Simulation summary

Formula; Space group; Functional; Volume [Å³/atom]; observed
AsBr₆CdTl; P312, #149; HSE06; 35.4; -
Ag₃As₂K₃; R3̄m, #166; vdW-DF3-opt2; 27.1; volume = 27.64 Å³/atom (diffraction)
YTiIr2Al; I-4m2; MACE-MPA-0 (machine-learned potential); 18.6; -
V5InB2; Immm; r2SCAN; 12.8; -